Simulation summary

At the r²SCAN+rVV10 level, CdTe<sub>2</sub>Zn (I-42d) shows a density of 5.77 g/cm³, an energy above competing phases of 4 meV/atom and a cohesive energy of 2.53 eV/atom. At the DFT-r2SCAN level, the As<sub>3</sub>NSn<sub>2</sub>Zn<sub>2</sub> (2 0 1) surface (C2) shows a surface energy of 0.7 J/m2. At the r²SCAN+rVV10 level, GeHgTe (P3m1) shows a net moment of 0.0 μB/atom. At the r²SCAN+DMFT at 600 K with a fixed double counting, paramagnetic level, Al<sub>4</sub>Co<sub>25</sub> (I-43m) shows a paramagnet's gap by DMFT of 0.0 eV, a largest instantaneous local moment along one axis by DMFT of 1.57 μB and a paramagnet's largest lasting local moment along one axis by DMFT of 0.85 μB. At the AFQMC on cohesion (with the RPA's size correction) level, GaInMgSe<sub>4</sub> (I-4) shows a cohesive energy by AFQMC of 3.44 eV per atom and a share of the cohesive energy that comes from correlation of 39.3 %. At the r²SCAN+rVV10 level, Ba<sub>2</sub>BiNbO<sub>6</sub> (R-3) shows a density of 7.15 g/cm³, an energy above competing phases of 18 meV/atom and a cohesive energy of 5.85 eV/atom. According to DFT-r2SCAN, O<sub>3</sub>RaSi (P-1) has a net moment of 0.0 μB/atom. According to AFQMC on cohesion (with the RPA's size correction), CuPt-ordered AlAs<sub>2</sub>Ga (R3m) has a cohesive energy by AFQMC of 3.65 eV per atom and a share of the cohesive energy that comes from correlation of 44.3 %. According to DFT-r2SCAN, the Al<sub>2</sub>CuTc (2 1 1) surface (P4/mmm) has a work function of 4.5 eV. At the DFT-r2SCAN level, GdScSi (I4/mmm) shows a volume of 23 Å³/atom. At the DFT-r2SCAN level, Li<sub>2</sub>RhO<sub>3</sub> (lithium rhodate(IV)) (C2/m) shows a computed band gap of 0.0 eV. According to HSE06, with r²SCAN's spin-orbit correction, Cd2ZnSe3 (Cmc21) (light: lamp, lifetime: 1, gap: HSE06, bands: semilocal) has a computed band gap in the cell of 1.66 eV. Experiment gives Cd2ZnSe3 (alloy, P63mc) a band gap of 1.99 eV (295 K, photoluminescence). At the r²SCAN+rVV10 level, Ba2TeSe2 (I4/mmm) shows a volume of 34 Å³/atom. According to DFT-r2SCAN, B<sub>2</sub>Cr<sub>2</sub>Mg (I4/mmm) has a largest atomic moment of 2.22 μB, a magnetisation of 0.00 T, a size of the spin polarisation at Fermi level of 0.00 % and a lead of parallel spins over the best other order of -41 meV per magnetic atom. At the r²SCAN+rVV10 level, Lu<sub>2</sub>SSe<sub>2</sub> (Immm) shows a net moment of 0.0 μB/atom. According to DFT-r2SCAN, Ca<sub>2</sub>Li (P4/nmm) has a bulk modulus of 17 GPa. At the DFT-r2SCAN level, Pt<sub>8</sub>Ti (I4/mmm) shows a density of 19.59 g/cm³, an energy above competing phases of -38 meV/atom, a cohesive energy of 6.06 eV/atom and a states at Fermi level of 0.97 per eV per atom. At the DFT-r2SCAN level, KAg9Zn2 (I41/amd) shows a volume of 19 Å³/atom. At the DFT-r2SCAN level, Cr3AlC2 (P63/mmc) shows a volume of 11 Å³/atom. At the r²SCAN+D4 level, SbSiTe₃ (R3̄, No. 148) shows a computed band gap of 0.8 eV. Experimentally, SbSiTe3 (R-3) has a band gap of 0.6 eV (powder, optical absorption edge). According to DFT-r2SCAN, Hf3Te4 (P63/m) has a density of 8.48 g/cm³, an energy above competing phases of 13 meV/atom, a cohesive energy of 4.90 eV/atom and a states at Fermi level of 0.32 per eV per atom. According to derived from the RPA on the volume (on r²SCAN's orbitals), N<sub>2</sub>SbTh<sub>2</sub> (I4/mmm) has a mass of Th per volume by the RPA of 6.86 g/cm³. At the r²SCAN+DMFT at 600 K with a fixed double counting, paramagnetic level, MgNTi<sub>3</sub> (Pm-3m) shows a paramagnet's gap by DMFT of 0.0 eV, a mass enhancement by DMFT of 1.20, a largest instantaneous local moment along one axis by DMFT of 1.62 μB and a paramagnet's largest lasting local moment along one axis by DMFT of 0.10 μB. At the DFT-HSE06 level, CaO<sub>5</sub>SiV (P2<sub>1</sub>/c) shows a computed band gap of 2.9 eV. According to DFT-r2SCAN, Ga<sub>2</sub>Mg<sub>2</sub>N<sub>4</sub>Sr (C2/m) has a density of 4.74 g/cm³, an energy above competing phases of -31 meV/atom and a cohesive energy of 4.17 eV/atom. As measured, Ga2Mg2N4Sr (tetragonal, I4/m) has a density of 4.77 g/cm³ (173 K, calculated from X-ray cell). At the DFT-r2SCAN level, Mn<sub>2</sub>Pt<sub>9</sub>Ta (P4/mmm) shows a shear modulus of 91 GPa and a Young's modulus of 241 GPa. At the DFT-r2SCAN level, Ca<sub>2</sub>Ge<sub>2</sub>O<sub>10</sub>SnTi (P-1) shows a shear modulus of 59 GPa and a Young's modulus of 152 GPa. At the DFT-r2SCAN level, Co<sub>2</sub>Ga<sub>3</sub>Y (Cmcm) shows a bulk modulus of 111 GPa. At the DFT-r2SCAN level, C14 Ru<sub>2</sub>Sc shows an energy of formation of -0.4 eV/atom. At the DFT-r2SCAN level, Ba<sub>2</sub>O<sub>9</sub>V<sub>3</sub> (P2<sub>1</sub>) shows a net moment of 0.0 μB/atom. According to G0W0@r²SCAN, before the exciton, α-Al<sub>4</sub>C<sub>4</sub>Si has a computed band gap by G0W0, before the exciton of 2.21 eV. According to DFT-r2SCAN, IrMn<sub>2</sub> (Cmcm) has a shear modulus of 102 GPa and a Young's modulus of 251 GPa.